Simulation summary

With DFT-PBEsol, we obtain for the (010) surface of TlHfS2Cl (P2_1/m) (12.8 Å film) an electron affinity (EA) of 4.53 eV.
With DFT (LDA), we obtain for Mn3FePdNi5 (Pmm2) a density of states N(E) averaged over approximately E_F ± 0.4 eV of 1.391 states/eV per atom, a near-E_F spin polarization of 9.05 % and a max. atomic spin moment m_s of 2.794 μ_B.
With DFT-r2SCAN, we obtain for Cs3Bi3S3TeSe2 (Cm) a volume of 33.6 Å³ per atom.
Calculations on a (110) film of La5AgZn4 (about 8 Å thick, with Li for the outermost Ag) with DFT-PBEsol yield a density of states N(E) averaged over approximately E_F ± 0.2 eV of 1.046 states/eV per atom.
Calculations on the (001) surface of Fe4Zn3 (I4/mmm) (10.0 Å film) with DFT-HSE06 (remark: doubtful) yield a work function Φ of 4.09 eV.
With HISS, we obtain for the (10-10) surface of Y3NiZn2Al3 (P-62m) (6.0 Å film) a density of states N(E) averaged over approximately E_F ± 0.2 eV of 0.668 states/eV per atom.
Calculations on HgIrCl6 (C2) with rev-vdW-DF2 (remark: doubtful) yield a volume of 25.1 Å³ per atom.
With HSE03, we obtain for a neutral gallium monovacancy (V(Ga)) (5-fold site) in Sr3Pt4Ga7 (P-1) (28-atom cell) a density of states N(E) averaged over approximately E_F ± 0.4 eV of 0.369 states/eV per atom.
With PET-MAD-S 1.6 (machine-learned potential), we obtain for Sn substituting for Sb in Nb2CSb (R-3m) (1 in 13) an energy of substitution of 0.03 eV.
Calculations on a thin (10-10)-oriented layer of CaPtAl (about 12 Å thick (on the ordered crystal's own axes), with Sr for the outermost Ca) with DFT-PBEsol yield a work function Φ of 2.31 eV.
Calculations on HfPo (Fm-3m) with DFT-PBEsol yield a volume of 26.3 Å³ per atom. In the lab, HfPo (P63/mmc) shows a volume of 23.95 Å³/atom (diffraction).
With DFT-r2SCAN, we obtain for β-NiS a density of states N(E) averaged over approximately E_F ± 0.2 eV of 0.479 states/eV per atom.